Calculated properties

With HSE06, we obtain for cubic Co$_{3}$Si (Pm$\bar{3}$m) (+1.5% biaxial strain parallel to (111), zero out-of-plane strain) a lowest optical phonon at the zone centre (negative if imaginary) of 173.0 cm⁻¹.
Calculations on Cs3Au2I (Immm) with LDA yield a formation energy of -0.68 eV per atom.
Calculations on tetragonal Zn$_{2}$CuMgSe$_{4}$ (I$\bar{4}$2m) with r²SCAN yield a volume of 23.0 Å³ per atom.
With optPBE-vdW, we obtain for rhombohedral ordered Ge$_{0.4}$Si$_{0.6}$ (R3m) a formation energy of 0.03 eV per atom.
With SCAN, we obtain for monoclinic HgAu$_{2}$SiS$_{2}$Se$_{2}$ (C2) a calculated band gap of 1.73 eV.
With LDA, we obtain for tetragonal Al$_{2}$CuAgSe$_{4}$ (I$\bar{4}$2m) a calculated smallest direct gap of 0.550 eV.
With r²SCAN, we obtain for orthorhombic AgYCaSSe$_{2}$ (Cmcm) a mean electron effective mass of 0.72 electron masses.
With PBEsol, we obtain for rhombohedral ZnSc$_{2}$GeO$_{6}$ (R3) (shear strain of +5.4% between the [11$\bar{2}$0] and [1$\bar{1}$00] directions) a static dielectric constant of 19.3.
Calculations on W2TiMoSe8 (Pmm2) (strained +2.25% in shear between [010] and [100]) with r²SCAN yield a density of states within about 0.4 eV of the Fermi level of 0.293 states/eV per atom.
Calculations on RbLiTeO4 (I-4) with r²SCAN+D3(BJ)-ATM yield a mean electron effective mass of 0.68 electron masses.
Calculations on K2AgIrCl6 (P-3m1) (+1% uniaxial strain along [1-100]) with Hartree-Fock (remark: without LO-TO splitting) yield a highest zone-center phonon frequency of 316 cm⁻¹.
Calculations on tetragonal AuZn$_{2}$Y$_{2}$Ca (I4mm) with MACE-MPA-0 (machine-learned potential) yield a shear modulus (Hill average) of 27.55 GPa, a Young's modulus (Hill average) of 69.55 GPa, an elastic constant C11 of 90.84 GPa, an elastic constant C12 of 23.96 GPa, an elastic constant C13 of 32.10 GPa and an elastic constant C33 of 81.23 GPa.
Calculations on tetragonal PdPtRu$_{2}$ (P4/mmm) with HSE06 yield a bulk modulus of 292 GPa.
With PBEsol, we obtain for orthorhombic ordered Ga$_{0.2}$Al$_{0.8}$P$_{0.2}$As$_{0.8}$ (Imm2) (under 1.5 GPa pressure) (remark: without LO-TO splitting) a highest zone-center phonon frequency of 434 cm⁻¹.
Calculations on HfZrCo2Zn (Imm2) (+0.75% uniaxial strain along [010]) with r²SCAN yield a lowest optical phonon at the zone centre (negative if imaginary) of 127.7 cm⁻¹.
With PET-OMAD-S (machine-learned potential), we obtain for tetragonal Al$_{2}$InP$_{3}$ (I$\bar{4}$m2) (under 4 GPa pressure) a mean lattice thermal conductivity at 300 K of 24.41 W/(m K), a lattice thermal conductivity across the c axis at 300 K of 28.45 W/(m K) and a mean lattice thermal conductivity at 300 K with a single isotope of each element of 24.45 W/(m K).
Measurements on MnB2 (P6/mmm) find an ordered moment of 2.6 μB (for Mn, by neutron diffraction). With HSE06, we obtain for MnB2 (Cmmm) (remark: not the ground state; doubtful: it relaxed to a cell whose proportions differ from the given one's by over 8%) a density of states within about 0.4 eV of the Fermi level of 0.271 states/eV per atom, a spin polarisation near the Fermi level of 20.18 % and a largest spin moment on one atom of 4.004 μB.
With r²SCAN, we obtain for tetragonal diindium pentatelluride (I4/m) a lowest optical phonon at the zone centre (negative if imaginary) of 45.86 cm⁻¹.
Calculations on Sc6As3TeSe2 (C2/m) with PBEsol yield a lowest optical phonon at the zone centre (negative if imaginary) of 86.23 cm⁻¹.
With SOGGA, we obtain for CaMgAgEu (F-43m) (remark: not the ground state) a net magnetic moment of 1.80 μB per atom.
Calculations on cubic barium aluminum tantalate (Fm$\bar{3}$m) with rSCAN yield a mean electron effective mass of 0.92 electron masses.
Calculations on orthorhombic Pb$_{3}$SiGe$_{4}$ (Pmm2) with r²SCAN+rVV10 (remark: doubtful: it includes the strain energy of another functional's geometry) yield a formation energy of 0.24 eV per atom.
Calculations on tetragonal ReMnNb$_{10}$ (I4/mmm) with r²SCAN+rVV10 yield a volume of 16.9 Å³ per atom.
With HSEsol, we obtain for rhombohedral MoCu$_{2}$Br$_{6}$ (R$\bar{3}$) (+2.4% isotropic strain within the (0001) plane) a net magnetic moment of 0.22 μB per atom.
Calculations on VRh2Ni (P4/mmm) (on the lattice of TiRh2Ni) with GAM yield a lowest optical phonon at the zone centre (negative if imaginary) of 154.2 cm⁻¹.
Calculations on CaCu2Ga3 (P6/mmm) with LDA yield a formation energy of -0.35 eV per atom.
With r²SCAN, we obtain for tetragonal Pt$_{2}$Ta$_{5}$ (I4/mmm) a volume of 17.3 Å³ per atom.
With PBEsol, we obtain for monoclinic Al$_{6}$InSb$_{3}$As$_{4}$ (C2/m) (under 4 GPa pressure) (remark: without LO-TO splitting) a highest zone-center phonon frequency of 295 cm⁻¹.
Calculations on orthorhombic Hg$_{2}$ZnSSe$_{2}$ (Cmc2$_{1}$) with PBEsol yield a shear modulus (Hill average) of 18.45 GPa, a Young's modulus (Hill average) of 50.10 GPa, a Poisson's ratio (Hill average) of 0.357, a longitudinal speed of sound in a polycrystal of 3.396 km/s, a transverse speed of sound in a polycrystal of 1.600 km/s and an elastic Debye temperature of 182.8 K.
Calculations on InSbO3 (R3m) with DD-PBE0 yield a calculated band gap of 4.85 eV.
Calculations on rhombohedral Sc$_{2}$GeTe (R$\bar{3}$m) with r²SCAN yield a density of 5.149 g/cm³, a mean distance to the nearest neighbour of 2.800 Å, a lattice constant a of 4.012 Å, a lattice constant c of 20.14 Å and a shortest distance from Sc to another atom of 2.735 Å.
Calculations on tetragonal SnPbIn$_{2}$K$_{2}$ (P4mm) with HSE06 yield a volume of 34.6 Å³ per atom.